First-principles data

Task: estimate the DFT (PBEsol) result for V2CrCo9 (#123).
Answer: average volume per atom 10.3 A^3/atom

Task: estimate the DFT-LDA result for PtLi (Pmmn).
Answer: average volume per atom 13.6 A^3/atom
Experiment gives PtLi (P-6m2) a volume of 13.62 Å³/atom (diffraction).

Q: What does SOGGA give for BaAg2SiSe2Te2 (Fmm2) (+2% uniaxial strain along [001])?
A: The average volume per atom is 27.6 A^3/atom.

Task: estimate the HSE06+D3 result for C8H18N2Te4 (#12).
Answer: average volume per atom 13.9 A^3/atom

Task: estimate the r2SCAN+rVV10 result for hcp argon.
Answer: average volume per atom 34.4 A^3/atom

Task: estimate the r2SCAN meta-GGA result for Cu10AlPt (#189).
Answer: average volume per atom 12.1 A^3/atom

Q: What does SevenNet-l3i5 (machine-learned potential) give for ZrScCu (#129)?
A: The average volume per atom is 19.5 A^3/atom.

Task: estimate the vdW-DF3-opt2 result for niobium monoxide (#129).
Answer: average volume per atom 11.6 A^3/atom
Experiment gives NbO (Pm-3m) a volume of 12.44 Å³/atom (diffraction).

Task: estimate the r2SCAN meta-GGA result for cesium hydride (#221) (+1% biaxial strain in the (111) plane).
Answer: average volume per atom 28.1 A^3/atom
Experimentally, unstrained CsH (Fm-3m) has a volume of 32.40 Å³/atom (diffraction).

Task: estimate the PET-MAD-S 1.6 (machine-learned potential) result for Rb2Cd2AsBi (#99).
Answer: average volume per atom 32.7 A^3/atom

Q: What does MACE-MPA-0 (machine-learned potential) give for MgBi2O4 (#12)?
A: The average volume per atom is 15.0 A^3/atom.

Q: What does PET-OMat-S (machine-learned potential) give for Cd3Zn4S3Te4 (R3m)?
A: The average volume per atom is 28.1 A^3/atom.